Computed values

VOF₂ (P1), point defect Ga_V (site 4 of 4), on 1 of 12 sublattice sites
functional: HISS
remark: doubtful: the cells may differ in a second way, such as a distortion that only some of them made, so their differences needn't come from the stated change
calculated widest gap near the Fermi level: 2.457 eV
calculated gap between filled and empty levels: 2.457 eV

RuI3, sheet
functional: HSE12
remark: doubtful
calculated widest gap near the Fermi level: 1.543 eV

TlIn₅S₆ (P2₁/m), point defect Zn_In (site 4 of 5), on 1 of 20 sublattice sites
functional: HSE06
calculated widest gap near the Fermi level: 1.497 eV
calculated gap between filled and empty levels: 0.000 eV

CuAlTe2 (I-42d), Ag substituting for Al, 25% Ag
functional: vdW-DF-C09
calculated widest gap near the Fermi level: 1.007 eV
calculated gap between filled and empty levels: 0.000 eV
lab value: undoped CuAlTe2 (I-42d): band gap = 2.06 eV

CrO₂F₂ (P2₁/c), vanadium-for-Cr substitution, on 1 of 8 sublattice sites
functional: HSE06
remark: doubtful: this method may have relaxed the cell to another structure than the given one
calculated widest gap near the Fermi level: 3.201 eV
calculated gap between filled and empty levels: 3.201 eV

Zn2InPN4 (Pmn21)
functional: HSE06
calculated widest gap near the Fermi level: 2.846 eV
calculated gap between filled and empty levels: 2.846 eV

Sc₃GaN₄ (C2/m), point defect v_N⁰ (next to 1 Ga and 5 Sc), 32 atoms per supercell
functional: PBEsol
calculated widest gap near the Fermi level: 0.308 eV
calculated gap between filled and empty levels: 0.000 eV

KB2SbO6 (R-3)
functional: HISS
calculated widest gap near the Fermi level: 6.864 eV
calculated gap between filled and empty levels: 6.864 eV

Hf₂Ge₃SiN₈ (Cm), point defect Sb_Ge (3-fold site), on 1 of 6 sublattice sites
functional: r²SCAN-L
calculated widest gap near the Fermi level: 0.351 eV
calculated gap between filled and empty levels: 0.000 eV

ζ-Nb₂O₅, point defect Y_Nb, on 1 of 8 sublattice sites
functional: MS-B86bl
calculated widest gap near the Fermi level: 1.694 eV
calculated gap between filled and empty levels: 0.025 eV
lab value: undoped Nb2O5 (amorphous): band gap = 3.4 eV

Rb₂Li₂ThO₄ (C2/m)
functional: DD-RSH-CAM
calculated widest gap near the Fermi level: 6.920 eV
calculated gap between filled and empty levels: 6.920 eV

Ga₃P₂As (C222)
functional: PBEsol
calculated widest gap near the Fermi level: 1.245 eV
calculated gap between filled and empty levels: 1.245 eV

In₂Ga₃N₅ (Imm2)
functional: DSH
calculated widest gap near the Fermi level: 1.878 eV
calculated gap between filled and empty levels: 1.878 eV
lab value: In2Ga3N5 (alloy, P63mc): band gap = 2.05 eV (film, optical transmission)

MnBr2 (P63mc)
functional: r²SCAN50
calculated widest gap near the Fermi level: 7.561 eV
calculated gap between filled and empty levels: 7.561 eV
largest spin moment on one atom: 4.656 μB
lab value: MnBr2 (CdI2 type, P-3m1): ordered moment = 5 μB (for Mn); MnBr2 (P-3m1): band gap = 4.4 eV (film, 1 layer, 1.7 K, scanning tunnelling spectroscopy)

AuAlS₂ (R3̄m), point defect v_S⁰, 64 atoms per supercell
functional: DD-r²SCANH
calculated widest gap near the Fermi level: 2.954 eV
calculated gap between filled and empty levels: 2.954 eV

thortveitite-type Sc₂Ge₂O₇, point defect Cr_Ge, on 1 of 6 sublattice sites
functional: HSE06
calculated widest gap near the Fermi level: 3.864 eV
calculated gap between filled and empty levels: 3.864 eV
net spin moment of the cell: 2 μB
largest spin moment on one atom: 1.668 μB

RbCN₅O₂ (P1), point defect Ba_Rb, on 1 of 4 sublattice sites
functional: HSE06
calculated widest gap near the Fermi level: 2.652 eV
calculated gap between filled and empty levels: 0.510 eV
net spin moment of the cell: 1 μB
largest spin moment on one atom: 0.314 μB

L21 ZrFe₂Si, point defect Pb_Si, on 1 of 8 sublattice sites
functional: SOGGA11-X
calculated widest gap near the Fermi level: 3.887 eV
calculated gap between filled and empty levels: 3.887 eV

Bi3InTe6 (Cmc21)
functional: HSE06
calculated widest gap near the Fermi level: 0.835 eV
calculated gap between filled and empty levels: 0.835 eV

BaLaAuTe₃ (P2₁/m), point defect Ba_La⁰, 24 atoms per supercell
functional: HSE06
remark: doubtful
calculated widest gap near the Fermi level: 0.901 eV

MgZrSi₂O₇ (C2), point defect v_O⁰ (site 2 of 4), 33 atoms per supercell
functional: PBEsol
calculated widest gap near the Fermi level: 2.489 eV
calculated gap between filled and empty levels: 2.489 eV

ZnN₆ (C2)
functional: M06-SX
calculated widest gap near the Fermi level: 5.505 eV
calculated gap between filled and empty levels: 5.505 eV

MgGeAs₂ (I4̄2d), point defect Si_Ge, on 1 of 8 sublattice sites
functional: B3LYP
calculated widest gap near the Fermi level: 1.592 eV
calculated gap between filled and empty levels: 1.592 eV

CuSnAsS₄ (Imma)
functional: HSE06
calculated widest gap near the Fermi level: 0.673 eV
calculated gap between filled and empty levels: 0.673 eV

Sn2Ge2Se3Te (Pm), I substituting for Te (3-fold site), 1 in 4
functional: rVV10
calculated widest gap near the Fermi level: 0.537 eV
calculated gap between filled and empty levels: 0.000 eV

B20 RuGe, point defect Ti_Ru, on 1 of 16 sublattice sites
functional: HSE06
calculated widest gap near the Fermi level: 0.420 eV
calculated gap between filled and empty levels: 0.000 eV
lab value: undoped RuGe (B20 cubic, P213): band gap = 0.15 eV (ceramic, electrical resistivity)

La₄LuScO₉ (Cm), point defect S_O (site 7 of 9), on 1 of 18 sublattice sites
functional: PBEsol
calculated widest gap near the Fermi level: 3.156 eV
calculated gap between filled and empty levels: 3.156 eV

wurtzite-stannite Cu₂CdSnS₄, point defect Hg_Cd, on 1 of 4 sublattice sites
functional: PBE0
calculated widest gap near the Fermi level: 1.837 eV
calculated gap between filled and empty levels: 1.837 eV
lab value: undoped Cu2CdSnS4 (I-42m): band gap = 1.38 eV

HgSe, point defect v_Se⁰ in a sheet, 32 atoms per supercell
functional: r²SCAN+rVV10
calculated widest gap near the Fermi level: 1.235 eV
calculated gap between filled and empty levels: 1.235 eV

Bi₂Se₃O₁₀ (C2/c)
functional: OFR2
calculated widest gap near the Fermi level: 3.745 eV
calculated gap between filled and empty levels: 3.745 eV

RhSnS (P1̄)
functional: HSE12s
calculated widest gap near the Fermi level: 0.415 eV
calculated gap between filled and empty levels: 0.415 eV

Cd4GeSiO8 (P2/m), neutral Ge interstitial, 28-atom cell
functional: RS-DDH
calculated widest gap near the Fermi level: 1.452 eV
calculated gap between filled and empty levels: 0.722 eV